compound & symmetry & system & method & result & lab value \\
\hline
CoNiO$_2$ & R$\bar{3}$m, #166 & - & GGA-PBE & a 2.912 angstrom; cell parameter along the c axis 15.14 angstrom & - \\
Li$_2$MnNiO$_4$ & I$\bar{4}$m2, #119 & - & GGA-PBE & a 4.056 angstrom; cell parameter along the c axis 8.310 angstrom & - \\
scheelite-type barium tungsten oxide & I4$_1$/a, #88 & - & GGA-PBE & a 5.713 angstrom; cell parameter along the c axis 12.94 angstrom & a = 5.61, c = 12.71 Å \\
CuInS2 & P63/mmc & Ge substituting for In, 1 in 8 & GGA-PBEsol & a 3.839 angstrom; cell parameter along the c axis 13.91 angstrom; average of the 6 shortest interatomic distances from the doping site 2.557 angstrom; relative change in volume per atom -1.139 % & - \\
elemental silicon (Si) & - & substitutional P, 1 in 32 & GGA-PBEsol & a 5.425 angstrom; average of the 4 shortest interatomic distances from the doping site 2.334 angstrom; relative change in volume per atom -0.863 % & - \\
ordered In$_{0.125}$Ga$_{0.25}$Al$_{0.625}$N & P$\bar{4}$2m, #111 & Sn atom occupying an Al lattice site (site 2 of 2), 1 in 10 & GGA-PBE & a 4.574 angstrom; cell parameter along the c axis 9.118 angstrom; average of the 4 shortest interatomic distances from the doping site 2.092 angstrom; relative change in volume per atom 3.594 % & - \\
Ru3PtO8 & Cmmm & - & GGA-PBEsol & a 6.326 angstrom; lattice parameter b 6.354 angstrom; cell parameter along the c axis 6.226 angstrom & - \\
zinc dichloride (ZnCl$_2$) & I$\bar{4}$2d, #122 & Ag atom occupying a Zn lattice site, 1 in 10 & GGA-PBEsol & a 5.988 angstrom; cell parameter along the c axis 8.944 angstrom; average of the 4 shortest interatomic distances from the doping site 2.411 angstrom; relative change in volume per atom 6.048 % & - \\
cubic lutetium(III) oxide & - & - & GGA-PBEsol & a 10.31 angstrom & a = 10.391 Å \\
boron monophosphide (BP) & - & free-standing 2D crystal & r2SCAN meta-GGA & a 3.201 angstrom; geometric thickness (center to center of the outermost atoms) 0.000 angstrom & - \\
Sr$_2$CuAsO$_6$ & Fm$\bar{3}$m, #225 & Sn atom occupying an As lattice site, 1 in 4 & GGA-PBEsol & a 7.738 angstrom; average of the 6 shortest interatomic distances from the doping site 2.017 angstrom; relative change in volume per atom 2.531 % & - \\
titanium (Ti) & P6/mmm, #191 & substitutional Sc (11-fold site), 5.56% Sc & r2SCAN meta-GGA & a 4.590 angstrom; cell parameter along the c axis 2.847 angstrom; average of the 11 shortest interatomic distances from the doping site 2.916 angstrom; relative change in volume per atom 1.656 % & - \\
ordered Ge$_{0.25}$Si$_{0.75}$ & P3m1, #156 & - & GGA-PBEsol & a 3.870 angstrom; cell parameter along the c axis 19.19 angstrom & - \\
aurostibite (gold diantimonide) & - & Bi atom occupying a Sb lattice site, 6.25% Bi & r2SCAN meta-GGA & a 6.745 angstrom; average of the 4 shortest interatomic distances from the doping site 2.893 angstrom; relative change in volume per atom 0.536 % & - \\
monoclinic lithium metaborate & - & - & r2SCAN meta-GGA & a 5.834 angstrom; lattice parameter b 4.357 angstrom; cell parameter along the c axis 6.370 angstrom & a = 5.853, b = 4.346 Å (monoclinic, infinite BO2 chains, single crystal, P2_1/c setting, single-crystal XRD, on the paper's own axes) \\
ZrNb2N3 & Amm2 & - & r2SCAN meta-GGA & a 2.884 angstrom; lattice parameter b 3.006 angstrom; cell parameter along the c axis 15.66 angstrom; mass density 7.803 g cm⁻³; mean nearest-neighbour distance 2.238 angstrom; mean nearest-neighbour (NN) distance of zirconium for a coordination number of 6 2.291 angstrom & - \\
GeSi$_2$N$_4$ & Cc, #9 & - & GGA-PBE & a 6.580 angstrom; lattice parameter b 9.398 angstrom; cell parameter along the c axis 5.724 angstrom & - \\
ordered Al$_{0.5}$In$_{0.5}$GaO$_3$ & R3, #146 & Sn atom occupying a Ga lattice site (site 1 of 2), 1 in 8 & r2SCAN meta-GGA & a 5.107 angstrom; cell parameter along the c axis 13.77 angstrom; average of the 6 shortest interatomic distances from the doping site 2.129 angstrom; relative change in volume per atom 2.890 % & - \\
ordered W$_{0.25}$Mo$_{0.75}$S$_{0.25}$Se$_{1.75}$ & P3m1, #156 & Br atom occupying a Se lattice site (site 1 of 7), 1 in 21 & PBE+D3(BJ) & a 3.258 angstrom; cell parameter along the c axis 25.37 angstrom; average of the 3 shortest interatomic distances from the doping site 2.624 angstrom; relative change in volume per atom -0.083 % & - \\
ordered Hf$_{0.5}$Ti$_{0.5}$Si$_2$ & F222, #22 & - & GGA-PBE & a 4.935 angstrom; lattice parameter b 8.459 angstrom; cell parameter along the c axis 8.768 angstrom & - \\
Sn3Si4Ge7 & R3m & C substituting for Ge (site 2 of 7), 14.3% C & GGA-PBE & a 4.024 angstrom; cell parameter along the c axis 69.55 angstrom; average of the 4 shortest interatomic distances from the doping site 2.282 angstrom; relative change in volume per atom -7.952 % & - \\
ordered Hf$_{0.25}$Zr$_{0.25}$Ti$_{0.5}$Si & P$\bar{1}$, #2 & Ge atom occupying a Si lattice site (next to 1 Hf, 2 Si, 4 Ti and 2 Zr), 1 in 16 & r2SCAN meta-GGA & a 5.152 angstrom; lattice parameter b 6.769 angstrom; cell parameter along the c axis 7.419 angstrom; average of the 9 shortest interatomic distances from the doping site 2.682 angstrom; relative change in volume per atom 0.436 % & - \\
Pd$_7$Ga$_3$ & C2/m, #12 & - & r2SCAN meta-GGA & a 13.60 angstrom; lattice parameter b 4.075 angstrom; cell parameter along the c axis 5.476 angstrom; β (conventional cell) 105.0 degrees & a = 13.595, b = 4.055, c = 5.443 Å (powder XRD, on the paper's own axes) \\
ordered Hf$_{0.5}$Zr$_{0.5}$N & P$\bar{3}$m1, #164 & Ta atom occupying a Hf lattice site (site 1 of 2), 16.7% Ta & GGA-PBEsol & a 3.190 angstrom; cell parameter along the c axis 15.64 angstrom; average of the 6 shortest interatomic distances from the doping site 2.210 angstrom; relative change in volume per atom -0.693 % & - \\
alpha-cristobalite silicon dioxide & P4$_1$2$_1$2, #92 & - & GGA-PBEsol & a 5.014 angstrom; cell parameter along the c axis 6.976 angstrom & a = 4.971, c = 6.918 Å (tetragonal) \\
In3Ga3Se4Te2 & Cm & - & PBE+D3(BJ) & a 16.71 angstrom; lattice parameter b 4.000 angstrom; cell parameter along the c axis 12.60 angstrom; mass density 5.433 g cm⁻³; mean nearest-neighbour distance 2.560 angstrom; β (conventional cell) 125.3 degrees & - \\
TaNSe & P4/nmm & - & GGA-PBEsol & a 3.610 angstrom; cell parameter along the c axis 6.286 angstrom; mass density 11.11 g cm⁻³; mean nearest-neighbour distance 2.341 angstrom; mean nearest-neighbour (NN) distance of selenium for a coordination number of 13 2.930 angstrom & - \\
Co$_{2}$CeSi$_{2}$ & I4/mmm, tetragonal & substitutional La impurity at the Ce site (La$_\text{Ce}$), 1 out of 5 & GGA-PBEsol & a 3.894 angstrom; cell parameter along the c axis 9.786 angstrom; average of the 16 shortest interatomic distances from the doping site 3.094 angstrom; relative change in volume per atom 1.259 % & - \\
TaWMo$_2$ & Cmm2, #35 & - & GGA-PBE & a 3.197 angstrom; lattice parameter b 4.555 angstrom; cell parameter along the c axis 9.014 angstrom; mass density 14.09 g cm⁻³; mean nearest-neighbour distance 2.733 angstrom; minimum interatomic distance 2.713 angstrom & - \\
HfWO$_5$ & Pm, #6 & under +2% of biaxial strain in the (100) plane (on the ordered crystal's own axes) & GGA-PBE & a 3.890 angstrom; lattice parameter b 3.902 angstrom; cell parameter along the c axis 6.793 angstrom & - \\
B$_2$AlAsSb$_2$ & P3m1, #156 & - & GGA-PBEsol & a 3.793 angstrom; cell parameter along the c axis 9.475 angstrom & - \\
GeC$_3$O$_8$ & C2, #5 & N atom occupying an O lattice site (site 4 of 4), 12.5% N & GGA-PBEsol & a 5.866 angstrom; lattice parameter b 5.829 angstrom; cell parameter along the c axis 6.214 angstrom; mean shortest interatomic distance from the doping site 1.457 angstrom; relative change in volume per atom -0.218 % & - \\